With r2SCAN+SOC, we obtain for a neutral Rh vacancy in TaRh2Ga (space group P4/mmm) (32-atom cell) a density of states within about 0.4 eV of the Fermi level of 0.485 states/eV per atom.
Calculations on a neutral scandium monovacancy (site 2 of 3) in Sc5As4Se (space group Immm, #71) (30-atom cell, μi = μi(pure element)) with r2SCAN yield a formation energy of 4.46 eV.
With TM, we obtain for ScHf2Si2 (100) (space group P4/mbm, #127) (t_film = 7.0 Å) (remark: doubtful: it includes the strain energy of another functional's geometry) a surface energy of 2.40 J/m2.
Calculations on a neutral sulfur antisite on the selenium site (site 2 of 5) in Mo4S2Se5Te (space group P3m1, #156) (supercell of 36 atoms) with r2SCAN+rVV10 yield a mean outward shift of the defect site's first shell of neighbours of -0.041 Å and a largest shift of a host atom of 0.042 Å.
With HSE06, we obtain for SnSe (110) (space group I4/mmm, #139) (t_film = 9.1 Å) an electron affinity of 3.99 eV. Experiment gives SnSe (orthorhombic (GeS-type, Pnma)) an electron affinity of 4.03 eV ((100) face, photoemission plus optical absorption).
Calculations on a neutral P interstitial in InGaAl2P4 (space group I-4) (32-atom cell) with PBEsol yield a computed widest gap near the Fermi level of 0.352 eV and a computed gap between filled and empty levels of 0.000 eV.
With r2SCAN, we obtain for a neutral aluminum antisite on the phosphorus site in Al6PAsSb4 (space group P1, #1) (supercell of 48 atoms) a mean outward shift of the defect site's first shell of neighbours of 0.140 Å and a largest shift of a host atom of 0.216 Å.
With N12, we obtain for 211 MAX phase Hf2AlC a density of states within about 0.2 eV of the Fermi level of 0.307 states/eV per atom.
With HSE06, we obtain for Co3NiSiGe (100) (space group Pmn2_1, #31) (t_film = 5.5 Å) a density of states within about 0.2 eV of the Fermi level of 0.221 states/eV per atom, a spin polarisation near the Fermi level of 28.23 % and a largest spin moment on one atom of 1.889 μB.
With LDA, we obtain for bromine at the sulfur position in AsS (space group C2/m, #12) (sublattice concentration 1/24) (remark: doubtful: it includes the strain energy of another functional's geometry) a substitution energy of 0.44 eV.
Calculations on a neutral O vacancy (5-fold site) in LaBiRu2O6 (space group R3) (30-atom cell, from the pure elements) with PBEsol yield a formation energy of 3.39 eV.
Calculations on chalcopyrite CdGeP2 with HSE06 yield a computed band gap of 1.72 eV. In the lab, it shows a band gap of 1.8 eV (chalcopyrite, 298 K).